In experiments on CrB2 (P6/mmm), the band gap is 0 eV (a metal, no gap). We ran DFT (LDA) on AlB2-type CrB2 and found that its theoretical band gap is 0.00 eV.

When Mo2Cu2O7 (space group #2) is calculated with DFT-PBEsol, the formation energy is -1.53 eV per atom.

When ZnCuLaGe2 (space group #119) is calculated with vdW-DF-C09, the density of states within about 0.2 eV of the Fermi level is 0.433 states/eV per atom.

When GaSF (space group #156) (at p = 0.5 GPa) is calculated with r2SCAN+D3(BJ), the mean electron effective mass is 0.28 electron masses.

When Al4Zn3LiCa2 (space group #115) is calculated with DFT (r2SCAN), the volume is 19.6 Å³ per atom.

When Al7Cd (space group #225) is calculated with hybrid DFT (HSE06), the theoretical band gap is 0.00 eV.

We ran hybrid DFT (HSE06) on ordered MgS0.25Te0.75 (space group #156) and found that its theoretical band gap is 2.70 eV.

We ran r2SCAN+D3(BJ) on CSe2 (space group P42/mnm) (at 3 GPa) and found that its mean electron effective mass is 0.65 electron masses.

When In2Sc6CN (space group #123) (sheared by +1.5% between the [110] and [001] axes) is calculated with DFT (r2SCAN), the mean distance to the nearest neighbour is 2.431 Å, the shortest distance from C to its first shell of neighbours is 2.253 Å and the longest distance from C to its first shell of neighbours is 2.265 Å.

We ran WC on Ca2Sr2SiGe (space group #74) (under biaxial strain of +1.5% in the (001) plane) and found that its mean electron effective mass is 0.29 electron masses.

When Hf2Sn3S6Se4 (space group P3m1) (at 1 GPa) is calculated with r2SCAN+D3(BJ), the mean electron effective mass is 0.53 electron masses.

We ran DFT-PBEsol on ordered Mg0.5Cd0.5Te (space group #123) and found that its volume is 26.5 Å³ per atom.

We ran MACE-MPA-0 (machine-learned potential) on InB3N4 (space group Cm) and found that its volume is 11.1 Å³ per atom.

Measurements on unstrained CoSr2B2O6 (C2/m) find a band gap of 3.5 eV (powder, UV-vis diffuse reflectance). We ran hybrid DFT (HSE06) on CoSr2B2O6 (space group #12) (under biaxial strain of -1.5% in the (001) plane) and found that its theoretical band gap is 4.56 eV.

We ran HSE12 on Ni5IrTaTi (space group #25) (under biaxial strain of -1.5% in the (010) plane) and found that its density of states within about 0.2 eV of the Fermi level is 0.179 states/eV per atom, its energy relative to the unstrained cell is 7.070 meV/atom and its mean in-plane stress, positive in tension is -6.504 GPa.

We ran DFT (r2SCAN) on AlGaCo2Ir2Hf2 (space group #115) (under biaxial strain of -1.6% in the (001) plane) and found that its density of states within about 0.2 eV of the Fermi level is 0.248 states/eV per atom, its spin polarisation near the Fermi level is 98.87 % and its largest spin moment on one atom is 1.233 μB.

In the lab, unstrained NbCuO3 (C2/m) shows a smallest direct gap of 2.09 eV (powder, diffuse reflectance). We ran AM05 on NbCuO3 (space group #12) (+3% [100] uniaxial strain) and found that its theoretical smallest direct gap is 1.301 eV.

When PbCs2Te2 (space group #72) is calculated with DFT (r2SCAN) (remark: doubtful), the hole mass (harmonic mean over directions) is 1.054 m_e.

Experimentally, unstrained C7H6ClNO4S (P-1) has a volume of 11.39 Å³/atom (298 K, diffraction). We ran PET-OMat-S+D3(BJ) (machine-learned potential) on C7H6ClNO4S (space group P-1) (-1% uniaxial strain along [001]) and found that its volume is 10.8 Å³ per atom.

When GaAlS2Se (space group #36) is calculated with vdW-DF-cx (remark: doubtful), the mean electron effective mass is 0.42 electron masses.

We ran DFT-PBEsol on CuAg3Br8 (space group #166) (at p = 2 GPa) and found that its theoretical band gap is 0.00 eV.

When Ag2AsOF5 (space group #44) (under biaxial strain of +1% in the (001) plane) is calculated with DFT (r2SCAN), the median energy of the optical transitions is 10.59 eV, the energy relative to the unstrained cell is 0.465 meV/atom and the mean in-plane stress, positive in tension is 0.765 GPa.

When PtCs2C6N6 (space group #162) is calculated with DFT-PBEsol, the volume is 25.7 Å³ per atom.

When ordered Mg0.5Zn0.5O (space group #166) is calculated with rigid-ion Morse (force field), the energy relative to the Pna21 structure is -94.11 meV/atom.

When MgSbSe3 (space group #148) is calculated with r2SCAN+D3(BJ), the mean electron effective mass is 0.51 electron masses.

Measurements on FeSi (phase not stated) find a saturation moment per atom of 0.1 μB (5 K, disordered alloy, per Fe atom, magnetisation measurements). When FeSi (space group #14) is calculated with DFT-PBEsol, the net magnetic moment is 0.37 μB per atom.

Measurements on unstrained La2O3 (hexagonal, P-3m1) find a static permittivity of 30. We ran DFT-PBEsol on hexagonal La2O3 (space group P-3m1) (-2% biaxial strain in the (11-20) plane) and found that its static dielectric constant is 24.6.

When PdS (space group #194) (+2% biaxial strain parallel to (0001), zero out-of-plane strain) is calculated with DFT (LDA), the lowest optical phonon at the zone centre (negative if imaginary) is 79.56 cm⁻¹.

We ran CAM-B3LYP on ZrLi2Rb2Te4 (space group #21) and found that its volume is 37.7 Å³ per atom.

When Pd4Au (space group #166) is calculated with DFT (r2SCAN), the density is 13.39 g/cm³, the mean distance to the nearest neighbour is 2.767 Å, the lattice constant a is 2.795 Å, the lattice constant c is 34.24 Å and the shortest distance from Au to another atom is 2.795 Å.

In the lab, unstrained PtCr (CuAuI type, P4/mmm) shows an ordered moment of 2.24 μB (for Cr, 300 K, atomically ordered). When PtCr (space group #123) (-2% [001] uniaxial strain) is calculated with mBEEF, the density of states within about 0.4 eV of the Fermi level is 1.008 states/eV per atom, the largest spin moment on one atom is 2.856 μB, the energy relative to the unstrained cell is 5.610 meV/atom and the uniaxial stress, positive in tension is -5.957 GPa.

We ran DFT-PBEsol on RuAu3Al4 (space group P4/mmm) (on the lattice of RuPt3Al4) and found that its density of states within about 0.2 eV of the Fermi level is 0.367 states/eV per atom.